Calculated properties

| formula | symmetry | method | mean atomic volume [Å^3/atom] | expt. |
|---|---|---|---|---|
| ScGa2AlO6 | C2/c | r2SCAN meta-GGA | 10.7 | - |
| YCl3 | C2/m | r2SCAN+rVV10 | 30.0 | volume 31.05 Å³/atom (diffraction) |
| rhombohedral potassium neodymium telluride KNdTe2 | R-3m, #166 | r2SCAN+rVV10 | 36.9 | volume 36.97 Å³/atom (diffraction) |
| AlOF | Pnma | r2SCAN meta-GGA | 10.3 | - |
| trigonal AlLaO6Te | P-31c, #163 | r2SCAN meta-GGA | 13.0 | - |
| 1:2 ordered perovskite barium calcium tantalate | - | r2SCAN meta-GGA | 14.7 | - |
| monoclinic C2GdKO6 | C2/c, #15 | r2SCAN meta-GGA | 13.3 | - |
| Na2Ti3O7 | P21/m | r2SCAN meta-GGA | 12.1 | volume 12.16 Å³/atom (diffraction) |